{"compound": "Al3PAs2", "space_group": "Cc", "method": "GFN1-xTB (tight binding)", "Hill-averaged shear modulus G_H [GPa]": 31.84, "VRH Young's modulus [GPa]": 82.74, "maximum zone-centre vibrational frequency of the computational cell [cm-1]": 406.9, "relative energy E_rel (reference: Imm2 ordering) [meV/atom]": -0.321}
{"compound": "platinum nickel germanide (PtNiGe2)", "space_group": "Pmc21", "system": "+0.5% uniaxial strain along [100]", "method": "DFT (PBE)", "longest Pt–X distance (X = first-shell neighbor) [Å]": 2.926, "strain averaged over the two transverse directions [%]": -0.167}
{"compound": "scandium indium gallium nitride (Sc4InGaN6)", "space_group": "C2/m", "system": "-3% biaxial strain in the (001) plane", "method": "DFT (PBE)", "longest N–X distance (X = first-shell neighbor) [Å]": 2.389, "strain along the (001) plane normal [%]": 2.849}
{"compound": "ReMoO6", "space_group": "P4/mmm", "system": "-2% uniaxial strain along [100]", "method": "MACE-MPA-0 (machine-learned potential)", "elastic strain energy [meV/atom]": 9.723, "uniaxial stress σ (positive in tension) [GPa]": -11.55}
{"compound": "SnGeSe2", "space_group": "Pmn21", "system": "+2.4% biaxial strain in the (010) plane", "method": "rev-vdW-DF2", "calculated band gap [eV]": 0.72}
{"compound": "Nb-W-Mo compound Nb2WMo3", "space_group": "Cmm2", "system": "-3% biaxial strain in the (001) plane", "method": "DFT (PBE)", "average DOS within approximately ±0.2 eV of the Fermi level [states/eV per atom]": 0.531, "elastic strain energy [meV/atom]": 37.30, "mean in-plane normal stress in the tension-positive convention [GPa]": -12.66}
{"compound": "2H-carborundum", "space_group": "P63mc", "method": "r2SCAN meta-GGA", "remark": "without LO-TO splitting", "highest optical phonon frequency at Γ [cm-1]": 846, "observed": "SiC (3-layer polytype, F-43m): highest zone-centre phonon = 795 cm⁻¹ (Raman)"}
{"compound": "cubic CsTlCl3", "space_group": "Fm-3m", "method": "DFT-LDA", "unit-cell parameter a [Å]": 10.81, "density [g/cc]": 4.664, "mean distance to the closest neighbouring atom [Å]": 2.852, "shortest center-to-vertex distance in the Cs coordination polyhedron [Å]": 3.824, "longest Cs–X distance (X = first-shell neighbor) [Å]": 3.824}
{"compound": "scandium yttrium aluminum nitride (Sc3Y2Al3N8)", "space_group": "Cm", "system": "-2.4% biaxial strain in the (010) plane", "method": "r2SCAN meta-GGA", "unit-cell parameter a [Å]": 9.697, "unit-cell edge length b [Å]": 4.612, "lattice parameter c [Å]": 9.129, "density [g/cc]": 4.720, "mean distance to the closest neighbouring atom [Å]": 2.033, "shortest center-to-vertex distance in the N coordination polyhedron [Å]": 1.893}
{"compound": "SnHgSTe", "space_group": "Pmm2", "system": "on the lattice of PbHgSTe", "method": "DFT-LDA", "average DOS within approximately ±0.2 eV of the Fermi level [states/eV per atom]": 0.159, "average electron speed at the Fermi level [10⁵ m/s]": 5.617}
{"compound": "TaWSe2Te2", "space_group": "P-6m2", "system": "+0.75% biaxial strain in the (0001) plane", "method": "PBE+D3(BJ)", "average DOS within approximately ±0.2 eV of the Fermi level [states/eV per atom]": 0.825, "elastic strain energy [meV/atom]": 0.642, "mean in-plane normal stress in the tension-positive convention [GPa]": 0.536}
{"compound": "InScNP", "space_group": "P3m1", "system": "+0.75% biaxial strain in the (0001) plane", "method": "DFT (PBE)", "remark": "doubtful", "static dielectric constant ε_0": 16.0}
{"compound": "lutetium lanthanum telluride (LuLaTe6)", "system": "2D slab, -1.5% biaxial strain in its plane", "method": "vdW-DF-C09", "electron work function [eV]": 5.04}
{"compound": "silver tantalate (AgTaO3)", "space_group": "R-3c", "system": "-1.5% uniaxial strain along [0001]", "method": "DFT (PBEsol)", "strain averaged over the two transverse directions [%]": 0.552}
{"compound": "scandium orthoaluminate (ScAlO3)", "space_group": "R3", "system": "R3 order with 71% unlike pairs", "method": "DFT (PBE)", "remark": "doubtful: it includes the strain energy of another functional's geometry", "formation energy [eV atom⁻¹]": -3.18}
{"compound": "Pt-Cd-Sn compound Pt3Cd3Sn2", "space_group": "Pm", "system": "+3% uniaxial strain along [001]", "method": "PET-OMAD-S (machine-learned potential)", "elastic strain energy [meV/atom]": 1.019, "uniaxial stress σ (positive in tension) [GPa]": 0.578}